Calculated properties

According to PBE, HfZrO4 (P-4m2) (+3% uniaxial strain along [001], other dimensions held) (remark: doubtful) has a harmonic mean of the directional hole effective masses of 1.329 m_e.
At the r2SCAN level, SnSSe (P63mc, hexagonal) (constrained to the ReSSe lattice) shows a computed bandgap energy of 0.00 eV. In the lab, SnSSe (alloy, P-3m1) shows a band gap of 1.59 eV (nanostructure, diffuse reflectance).
According to PBEsol, CuAu-ordered InGaSb2 (P-4m2, tetragonal) ((001) in-plane biaxial strain of +2%) (remark: without LO-TO splitting) has a top zone-centre optical mode of 197 cm⁻¹.
According to PBEsol, Mg2ZrTiO6 (P4/mmm, tetragonal) has a D_calc of 3.847 g/cm3, an average nearest-neighbour interatomic distance of 2.101 Å, a cell length a of 5.555 Å, a c of 3.968 Å and an average nearest-neighbor distance at the 12-coordinate Mg site of 2.788 Å.
At the PBE level, Cs2GeCl6 (Fm-3m) (-0.75% biaxial strain in the (001) plane) shows a computed bandgap energy of 2.18 eV.
According to PBE, an ultrathin sheet of LaYGeI2 (+0.75% in-plane biaxial strain) has an average nearest-neighbour interatomic distance of 3.098 Å, a vertical height h between the lowest and highest atoms of 7.266 Å, a shortest Y nearest-neighbour distance of 2.968 Å and a first-shell Y bond distance (max.) of 3.195 Å.
At the r2SCAN level, AgCu3O2 (R-3m, rhombohedral) shows an average volume per atom of 14.2 A^3/atom.
According to PBE, TaVS5 (Pmm2, orthorhombic) has a computed bandgap energy of 0.43 eV.
According to GFN1-xTB (tight binding), CoPtNi2Si4 (Pm) (-1.2% biaxial strain in the (001) plane) (remark: doubtful: it relaxed to a cell whose proportions differ from the given one's by over 8%) has an average volume per atom of 13.8 A^3/atom.
According to GFN1-xTB (tight binding), B3 AlP ((110) in-plane biaxial strain of -0.5%) has a ΔE vs. the undeformed cell of 0.470 meV per atom and a ⟨σ∥⟩ (tension positive) of -0.717 GPa.
At the PBEsol level, GdAlO3 (R-3c) shows a maximum local spin moment of 6.787 μ_B. In the lab, GdAlO3 (Pnma) shows an ordered moment of 6.1 μB (for Gd, below 0.83 of the Néel temperature, neutron diffraction).
According to GLLB-SC, TaN (I41md, tetragonal) ((001) in-plane biaxial strain of +2%, no out-of-plane cell relaxation) has a conduction-band effective mass of 0.58 m_e.
According to PBE, CsO3Cl (R3m, rhombohedral) has a computed smallest direct gap of 5.386 eV.
According to r2SCAN, B2 CsBr (constrained to the CsAu lattice) has a computed bandgap energy of 5.30 eV. Experimentally, unstrained CsBr (Pm-3m) has a band gap of 7.3 eV.
According to LDA, Rh (Fm-3m) has a K0 of 324 GPa. Experiment gives it a bulk modulus of 270.4 GPa (298 K, isothermal).
At the PBEsol level, ScV3As5 (P-62m, hexagonal) (under 4 GPa) shows a total magnetic moment per atom of 0.25 μB per atom.